{"compound": "KAgPS3", "space_group": "C2/m", "method": "r²SCAN+rVV10", "volume [Å³ per atom]": 23.6}
{"compound": "Zn2As2O7 (zinc pyroarsenate)", "space_group": "C2/c, No. 15", "method": "r²SCAN", "electron density of states mass [m_e]": 0.34, "effective density of conduction states at 300 K [per cm³]": 5e+18, "distance to the next conduction band [eV]": 1.94, "hole mass [m_e]": 1.5, "hole density of states mass [m_e]": 2.1, "effective density of valence states at 300 K [per cm³]": 7.5e+19}
{"compound": "C16H8F6", "space_group": "C2/c", "method": "r²SCAN+rVV10", "hole mass (at 13° from the normal to the bc plane) [m_e]": 7.0, "hole mass (at 13° from c) [m_e]": 15}
{"compound": "telluronevskite (Bi3TeSe2)", "method": "r²SCAN+rVV10", "states at the Fermi level per eV per atom of its element (Bi 6s)": 0.004, "states at the Fermi level per eV per atom of its element (Bi 6p)": 0.066, "states at the Fermi level per eV per atom of its element (Te 5s)": 0.011, "states at the Fermi level per eV per atom of its element (Te 5p)": 0.015, "states at the Fermi level per eV per atom of its element (Se 4p)": 0.008}
{"compound": "Fe1 N1 Ni1", "space_group": "P4/mmm, No. 123", "method": "r²SCAN", "shear modulus [GPa]": 92.7, "Young's modulus [GPa]": 241, "Poisson ratio": 0.30, "density [g/cm³]": 7.31, "hydrostatic bulk modulus [GPa]": 196, "universal anisotropy index": 1.1}
{"compound": "Br1 I1 O2 U2", "space_group": "P4mm, No. 99", "method": "r²SCAN+rVV10", "electron mass (in the ab plane) [m_e]": 3.4, "electron mass (along c) [m_e]": 6.6}
{"compound": "Rb2CeAu2Se4", "space_group": "C2/m", "method": "r²SCAN+rVV10", "volume [Å³ per atom]": 27.5}
{"compound": "As2 Ca1 Cs3 O8", "space_group": "C2/m, No. 12", "method": "r²SCAN", "mean electron mass [electron masses]": 3.90}
{"compound": "wolframite-type gallium orthotantalate", "space_group": "P2/c, No. 13", "method": "GW (G0W0@r²SCAN)", "computed band gap [eV]": 5.61, "measured": "band gap = 4.61 eV (powder, diffuse reflectance)"}
{"compound": "Eu1 F5 Ra1", "space_group": "C2/c, No. 15", "method": "r²SCAN", "computed band gap [eV]": 1.01}
{"compound": "Ca2YAu", "space_group": "P4mm", "method": "r²SCAN", "field gradient Vzz (Y) [×10²¹ V/m²]": 2.37, "field gradient's asymmetry (Y)": 0.00}
{"compound": "Ba2Rh3PdSn4", "space_group": "P-4m2", "method": "r²SCAN", "electrons per atom (filled shells, Ba 5p)": 6.0, "band centre from the Fermi level (filled shells, Ba 5p) [eV]": -13.34, "electrons per atom (filled shells, Rh 4d)": 8.6, "band centre from the Fermi level (filled shells, Rh 4d) [eV]": -2.10, "electrons per atom (filled shells, Pd 4d)": 9.4, "band centre from the Fermi level (filled shells, Pd 4d) [eV]": -3.24}